HSE gives thulium(III) telluride (Fddd) (remark: 4f levels left out) a calculated energy band gap of 1.09 eV. HSE gives cubic lead fluoride a calculated energy band gap of 5.73 eV. In the lab, PbF2 (Fm-3m) shows a band gap of 5.0 eV (CaF2 type, approximate). r²SCANh predicts that TiZrBi2O7 (P41) has a calculated energy band gap of 3.84 eV. G0W0 with spin-orbit coupling predicts that alpha-zinc thioaluminate has a calculated energy band gap of 4.01 eV. When it is measured, the band gap is 3.42 eV (spinel). HSE gives Cs2Tl2PdSn2Te9 (Fmmm) a calculated energy band gap of 0.65 eV. HSE gives SnCs2Cl4 (Fmm2) a calculated energy band gap of 2.45 eV. G0W0 with spin-orbit coupling predicts that AlGaO3 (Pna21) has a calculated energy band gap of 6.35 eV. Experiment gives AlGaO3 (alloy, R-3c) a band gap of 6.45 eV (film, XPS energy-loss onset). r²SCAN predicts that body-centered cubic lithium has a calculated energy band gap of 0.00 eV. Experimentally, it has a band gap of 0 eV (bcc, a metal, no gap). HSE predicts that CuTmTe2 (P3m1) (remark: 4f levels left out) has a calculated energy band gap of 1.17 eV. r²SCAN predicts that α-Al2O3 (R-3c) has a calculated energy band gap of 7.14 eV. In the lab, it shows a band gap of 8.8 eV (α (sapphire)). r²SCAN+rVV10 gives rock-salt PbTe (Fm-3m) a calculated energy band gap of 1.03 eV. Measurements on PbTe (Fm-3m) find a band gap of 0.29 eV (NaCl type, at L). HSE predicts that Gd3InO6 (R-3) has a calculated energy band gap of 4.97 eV. r²SCAN predicts that Co4YB (P6/mmm) has a calculated energy band gap of 0.00 eV. HSE gives Ti4Ag3Li5O12 (C2/m) a calculated energy band gap of 3.37 eV. HSE gives Ba16GeO17 (P21/m) a calculated energy band gap of 1.45 eV. r²SCANh gives KRhTe2 (R-3m) a calculated energy band gap of 1.11 eV. DD-r²SCANH with spin-orbit coupling gives WMg2CaN4 (Pmn21) a calculated energy band gap of 5.18 eV. HSE predicts that ordered InSe0.25S0.75 (P63/mmc) has a calculated energy band gap of 1.57 eV. HSE predicts that GaCsSBr2 (C2/m) has a calculated energy band gap of 4.33 eV. HSE gives AgZnInF6 (R3) a calculated energy band gap of 4.11 eV. G0W0 with spin-orbit coupling gives Ti2Tl6O6Se (C2/m) a calculated energy band gap of 2.00 eV. HSE predicts that magnesium orthostannate (Pbam) has a calculated energy band gap of 4.70 eV. HSE predicts that CsTaWO6 (Ima2) has a calculated energy band gap of 4.54 eV. Measurements on CsTaWO6 (defect pyrochlore, Fd-3m) find an optical gap of 3.8 eV (powder, undoped). HSE predicts that Si7Se12S2 (I-4) has a calculated energy band gap of 3.64 eV.